DFT results

| Compound | Space group | expt. | Method | Volume per atom [Å³ per atom] |
|---|---|---|---|---|
| V5Si3 | I4/mcm | volume = 13.21 Å³/atom (diffraction) | HSEsol | 12.4 |
| NaCaB5O6(OH)6·5H2O | P-1 | volume = 8.61 Å³/atom (diffraction) | HSE06+D3 | 8.2 |
| alpha-Ta2SrO6 | - | volume = 13.12 Å³/atom (diffraction) | r2SCAN+D4 | 13.1 |
| β-Na2S2 | P63/mmc | Na2S2 (R-3m): volume = 26.23 Å³/atom (diffraction) | MS2 | 21.8 |
| Cr3Si-type AlNb3 | - | - | DFT-HSE06 | 17.2 |
| K2NiF4-type ZrBa2S4 | - | - | LAK | 28.8 |
| CsOH | Cmc21 | - | BEEF-vdW | 23.0 |
| cubic VO | - | volume = 8.57 Å³/atom (diffraction) | rev-vdW-DF2 | 9.3 |